First-principles data

formula, space group, case, method, ΔHf [eV/atom], lab value
Ga2GeSb, I4/mmm, -, r²SCAN+rVV10, 0.20, -
Al4SiC2, R-3m, -, DFT (r2SCAN), -0.02, -
VNb4N6, P-31m, -, DFT (r2SCAN), -1.25, -
Ta2Mg2O5, P-1, -, DFT (r2SCAN), -2.74, -
Y4Ge, P-3m1, -, DFT (r2SCAN), -0.24, -
SrCr2O4, Pnma, -, r²SCAN+U, -2.62, -
Cr2La2B3, C2/m, -, DFT (r2SCAN), -0.26, -
TlVH, P-1, -, DFT (r2SCAN), -0.12, -
Mn2RbAsTe, I4mm, -, r²SCAN+rVV10, -0.77, -
RhMnBiSe4, R3m, -, r²SCAN+rVV10, -0.50, -
NaAlPo2, I-42d, -, DFT (r2SCAN), -0.59, -
GaY2LaO6, P1, -, DFT (r2SCAN), -3.40, -
Cr4Si3, P2/m, -, DFT (r2SCAN), -0.18, -
CoGe3, Cmce, nonmagnetic calculation, DFT (r2SCAN), 0.09, -
NiCdMg3Ca2S7, R3m, -, hybrid DFT (HSE06), -1.50, -
InZnTe, Pnma, -, r²SCAN+rVV10, -0.12, -
CaY4Zn5, P4/mmm, -, DFT (r2SCAN), -0.36, -
1T-tantalum(IV) sulfide, -, nonmagnetic calculation, r²SCAN+rVV10, -1.19, "TaS2 (P63/mmc): formation enthalpy -354 kJ/mol (powder, Kubaschewski's thermochemical tables)"
BaMnO2, I-42d, -, r²SCAN+U, -2.37, -
Rh2BaSiS6, P2_1/c, -, DFT (r2SCAN), -1.04, -
GaScSiO5, Pnma, -, DFT (r2SCAN), -2.97, -
Cu4SiTe4, P222_1, -, HSEsol, -0.08, -
HfGe3, Pmma, -, DFT (r2SCAN), -0.33, -
Rh5As2, P6_3/mmc, -, r²SCAN+rVV10, -0.18, -
PbTi9Si2C6, P6_3/mcm, -, DFT (r2SCAN), -0.87, -
Pd3TiSi3, Cmc2_1, -, DFT (r2SCAN), -0.63, -
GaAg3I4, Pmna, -, r²SCAN+rVV10, -0.20, -
NiMg2P2, Cmcm, -, r²SCAN+rVV10, -0.56, -
CoMn3P3, P2_1/m, -, r²SCAN+rVV10, -0.59, -
TcSc2O5, P-1, -, DFT (r2SCAN), -2.91, -
Cu2ZrO4, I41/a, -, r²SCAN+rVV10, -2.06, -
La3ScAs4, R-3m, -, r²SCAN+rVV10, -1.74, -